Simulation summary

B3Al2Sb5 in R3m, No. 160 (external pressure of 1.5 GPa) was studied in DFT (PBE), where its unit-cell parameter a equals 3.942 Å, its lattice parameter c equals 49.95 Å, its ρ equals 5.151 g cm⁻³, its mean nearest-neighbor separation equals 2.360 Å and its average B-site bond length (4 nearest neighbors) equals 2.359 Å. Within rVV10, hexagonal BN (under uniaxial strain of -2.4% in the [1-100] direction) is found to have a unit-cell parameter a of 2.478 Å, a lattice parameter c of 6.644 Å, a ρ of 2.300 g cm⁻³, a mean nearest-neighbor separation of 1.429 Å, a d_min(B–first shell) of 1.429 Å and a d_max from B to its first coordination shell of 1.447 Å. As measured, unstrained BN (hexagonal (h-BN), P63/mmc) has a = 2.5, c = 6.6 Å. As measured, unstrained BN (hexagonal, P63/mmc) has a density of 2.27 g/cm³ (ceramic, sintered). CdHg2Te3 in Cm, No. 8 was studied in DFT (PBEsol), where its unit-cell parameter a equals 7.960 Å, its unit-cell parameter b equals 13.79 Å, its lattice parameter c equals 7.957 Å, its ρ equals 7.231 g cm⁻³, its mean nearest-neighbor separation equals 2.810 Å and its ∠(a, c) of the conventional cell equals 109.5 °. Within DFT (PBEsol), Sr2NbTiO6 in P4/mmm, No. 123 (-0.5% biaxial strain parallel to (001)) is found to have a unit-cell parameter a of 3.943 Å, a lattice parameter c of 7.935 Å, a ρ of 5.547 g cm⁻³, a mean nearest-neighbor separation of 2.118 Å, a d_min(Sr–first shell) of 2.709 Å and a d_max from Sr to its first coordination shell of 2.887 Å. MnFePt2 in I-4m2, No. 119 (under uniaxial strain of -1.5% in the [001] direction) was studied in DFT (PBE), where its unit-cell parameter a equals 3.795 Å, its lattice parameter c equals 7.896 Å, its ρ equals 14.63 g cm⁻³, its mean nearest-neighbor separation equals 2.683 Å, its d_min(Mn–first shell) equals 2.683 Å and its d_max from Mn to its first coordination shell equals 2.738 Å. Co2NiRuSi8 in Pmm2, No. 25 was studied in DFT (PBE), where its unit-cell parameter a equals 3.806 Å, its unit-cell parameter b equals 5.533 Å, its lattice parameter c equals 7.698 Å, its ρ equals 5.144 g cm⁻³ and its mean nearest-neighbor separation equals 2.329 Å. Within DFT (PBEsol), Cs2CuScCl6 in P-3m1, No. 164 is found to have a unit-cell parameter a of 7.217 Å, a lattice parameter c of 5.946 Å, a ρ of 3.634 g cm⁻³, a mean nearest-neighbor separation of 2.707 Å, a d_min(Sc–first shell) of 2.477 Å and a d_max from Sc to its first coordination shell of 2.477 Å. Within DFT (PBE), K2PtBr4 in P4/mmm, No. 123 (+2.4% biaxial strain parallel to (001)) is found to have a unit-cell parameter a of 7.679 Å, a lattice parameter c of 4.426 Å, a ρ of 3.772 g cm⁻³, a mean nearest-neighbor separation of 2.767 Å, a d_min(Br–first shell) of 2.469 Å and a d_max from Br to its first coordination shell of 2.469 Å. As measured, unstrained K2PtBr4 (P4/mmm) has a = 7.35, c = 4.326 Å (cell quoted from ICSD 6063). TaGa3 in I4/mmm (at 9 GPa) was studied in DFT (PBE), where its unit-cell parameter a equals 3.766 Å, its lattice parameter c equals 8.575 Å, its ρ equals 10.65 g cm⁻³, its mean nearest-neighbor separation equals 2.663 Å, its d_min(Ta–first shell) equals 2.663 Å and its d_max from Ta to its first coordination shell equals 2.853 Å. In the lab, TaGa3 (D022, I4/mmm) at ambient pressure shows a = 3.796, c = 8.704 Å. Within PBE+D3(BJ), AlB3N4 in Pmm2, No. 25 is found to have a unit-cell parameter a of 2.639 Å, a unit-cell parameter b of 6.643 Å, a lattice parameter c of 4.705 Å, a ρ of 2.324 g cm⁻³ and a mean nearest-neighbor separation of 1.499 Å. MgZn2O3 in Imm2, No. 44 (under uniaxial strain of +2.4% in the [001] direction) was studied in DFT (PBEsol), where its unit-cell parameter a equals 3.206 Å, its unit-cell parameter b equals 9.576 Å, its lattice parameter c equals 4.645 Å, its ρ equals 4.729 g cm⁻³, its mean nearest-neighbor separation equals 1.971 Å and its d_min(O–first shell) equals 1.964 Å. Within DFT (PBEsol), Pb3ZnS4 in R-3m (at 2 GPa) is found to have a unit-cell parameter a of 3.958 Å, a lattice parameter c of 39.49 Å, a ρ of 7.579 g cm⁻³, a mean nearest-neighbor separation of 2.780 Å, a d_min(Pb–first shell) of 2.885 Å and a d_max from Pb to its first coordination shell of 2.912 Å. ordered Sc0.75In0.25N in I4/mmm, No. 139 (-1% biaxial strain parallel to (001)) was studied in DFT (PBEsol), where its unit-cell parameter a equals 4.466 Å, its lattice parameter c equals 9.121 Å, its ρ equals 5.582 g cm⁻³, its mean nearest-neighbor separation equals 2.215 Å, its d_min(N–first shell) equals 2.185 Å and its d_max from N to its first coordination shell equals 2.376 Å. Within DFT (PBE), Fe6B2Sn5 in Amm2, No. 38 is found to have a unit-cell parameter a of 5.220 Å, a unit-cell parameter b of 11.32 Å and a lattice parameter c of 6.517 Å. YIn2AlO6 in R3 was studied in r2SCAN meta-GGA, where its unit-cell parameter a equals 5.387 Å, its lattice parameter c equals 14.38 Å, its ρ equals 6.085 g cm⁻³, its mean nearest-neighbor separation equals 2.008 Å, its d_min(In–first shell) equals 2.109 Å and its d_max from In to its first coordination shell equals 2.298 Å. Within r2SCAN meta-GGA, ordered Sc0.6Al0.4N in C2/m, No. 12 (+3% biaxial strain parallel to (100)) is found to have a unit-cell parameter a of 10.24 Å, a unit-cell parameter b of 3.172 Å, a lattice parameter c of 7.754 Å, a ρ of 4.000 g cm⁻³, a mean nearest-neighbor separation of 2.074 Å and a d_min(N–first shell) of 2.025 Å. Sn3CGe2 in I-4m2 was studied in DFT (PBE), where its unit-cell parameter a equals 4.111 Å, its lattice parameter c equals 17.71 Å, its ρ equals 5.697 g cm⁻³, its mean nearest-neighbor separation equals 2.490 Å, its d_min(Ge–first shell) equals 2.624 Å and its d_max from Ge to its first coordination shell equals 2.633 Å. Within DFT (PBE), Fe2Ni5 in Immm, No. 71 is found to have a unit-cell parameter a of 2.503 Å, a unit-cell parameter b of 3.554 Å, a lattice parameter c of 17.54 Å, a ρ of 8.621 g cm⁻³ and a mean nearest-neighbor separation of 2.491 Å. SnZnO2 in P4mm, No. 99 was studied in PBE+D3(BJ), where its unit-cell parameter a equals 3.888 Å, its lattice parameter c equals 4.440 Å, its ρ equals 5.347 g cm⁻³ and its mean nearest-neighbor separation equals 2.075 Å. An ultrathin sheet of ZrPtS2Te2 was studied in DFT (PBE), where its unit-cell parameter a equals 3.784 Å, its unit-cell parameter b equals 6.269 Å, its mean nearest-neighbor separation equals 2.553 Å and its thickness d from the bottommost to the topmost atom equals 3.465 Å. Within PBE+D3(BJ), 4H-SnS2 in P63mc is found to have a unit-cell parameter a of 3.668 Å, a lattice parameter c of 11.66 Å, a ρ of 4.470 g cm⁻³, a mean nearest-neighbor separation of 2.583 Å and a d_min(Sn–any atom) of 2.582 Å. As measured, it has a = 3.645 Å (4H). As measured, SnS2 (α) has a density of 4.5 g/cm³. Ga2AlP3 in C222, No. 21 (-1.5% biaxial strain parallel to (010)) was studied in DFT (PBE), where its unit-cell parameter a equals 5.425 Å, its unit-cell parameter b equals 16.74 Å, its lattice parameter c equals 5.419 Å, its ρ equals 3.501 g cm⁻³, its mean nearest-neighbor separation equals 2.368 Å and its d_min(Al–first shell) equals 2.366 Å. Within DFT (PBEsol), B1 LiCl (+3% biaxial strain parallel to (111)) is found to have a unit-cell parameter a of 5.136 Å, a ρ of 2.081 g cm⁻³, a mean nearest-neighbor separation of 2.568 Å, a d_min(Cl–first shell) of 2.568 Å, a d_max from Cl to its first coordination shell of 2.568 Å and an out-of-plane strain ε_⊥ for the (111) orientation of -1.608 %. In the lab, unstrained LiCl (rock-salt, Fm-3m) shows a = 5.14 Å (323 K, salt in PDMS foam, dry N2, partly dehydrated, in situ XRD) and a density of 2.068 g/cm³ (298 K). TaNb6N7 in R-3, No. 148 was studied in DFT (PBEsol), where its unit-cell parameter a equals 8.224 Å, its lattice parameter c equals 7.542 Å, its ρ equals 9.433 g cm⁻³ and its mean nearest-neighbor separation equals 2.148 Å. Within r2SCAN meta-GGA, BaPt5 in P6/mmm, No. 191 (+1.5% biaxial strain parallel to (0001)) is found to have a unit-cell parameter a of 5.667 Å, a lattice parameter c of 4.261 Å, a ρ of 15.59 g cm⁻³, a mean nearest-neighbor separation of 2.784 Å, a d_min(Pt–first shell) of 2.686 Å and a d_max from Pt to its first coordination shell of 2.834 Å. When unstrained BaPt5 (CaCu5 type, P6/mmm) is measured, the density is 16.21 g/cm³ (X-ray density, X-ray powder diffraction). When unstrained BaPt5 (P6/mmm) is measured, a = 5.51, c = 4.34 Å (quoted from Pearson's handbooks). InOF in Fddd, No. 70 (+0.75% biaxial strain parallel to (010)) was studied in DFT (PBE), where its unit-cell parameter a equals 7.195 Å, its unit-cell parameter b equals 8.411 Å, its lattice parameter c equals 10.40 Å, its ρ equals 6.325 g cm⁻³, its mean nearest-neighbor separation equals 2.166 Å and its d_min(F–first shell) equals 2.154 Å. Measurements on InOF (Fddd) find a = 7.039, b = 8.356, c = 10.186 Å (diffraction, on the paper's own axes). Measurements on unstrained InOF (Fddd) find a density of 6.6 g/cm³. Within DFT (PBEsol), GeSi3C4 in P3m1 (+1.5% biaxial strain in the (0001) plane) is found to have a unit-cell parameter a of 3.163 Å, a lattice parameter c of 10.17 Å, a ρ of 3.863 g cm⁻³, a mean nearest-neighbor separation of 1.903 Å, a d_min(C–first shell) of 1.879 Å and a d_max from C to its first coordination shell of 1.995 Å. Lu3Sc5Te in P-62m was studied in r2SCAN meta-GGA, where its unit-cell parameter a equals 8.618 Å, its lattice parameter c equals 3.626 Å, its ρ equals 6.247 g cm⁻³ and its mean nearest-neighbor separation equals 3.105 Å. Cr2Nb2C3Si in P3m1, No. 156 was studied in DFT-LDA, where its unit-cell parameter a equals 3.006 Å, its lattice parameter c equals 21.75 Å, its ρ equals 6.906 g cm⁻³ and its mean nearest-neighbor separation equals 2.129 Å. ScSb3Se2Te4 in R3m, No. 160 was studied in PBE+D3(BJ), where its unit-cell parameter a equals 4.137 Å, its lattice parameter c equals 58.88 Å, its ρ equals 6.155 g cm⁻³ and its mean nearest-neighbor separation equals 2.896 Å. Within DFT (PBEsol), In3As2Sb in P3m1, No. 156 (under uniaxial strain of -1.5% in the [11-20] direction) is found to have a unit-cell parameter a of 4.416 Å, a lattice parameter c of 10.84 Å, a ρ of 5.651 g cm⁻³, a mean nearest-neighbor separation of 2.661 Å, a d_min(Sb–first shell) of 2.757 Å and a d_max from Sb to its first coordination shell of 2.818 Å. Zr2Ta3N5 in R-3m, No. 166 (external pressure of 20 GPa) was studied in r2SCAN meta-GGA, where its unit-cell parameter a equals 3.105 Å, its lattice parameter c equals 37.83 Å, its ρ equals 12.55 g cm⁻³ and its mean nearest-neighbor separation equals 2.173 Å.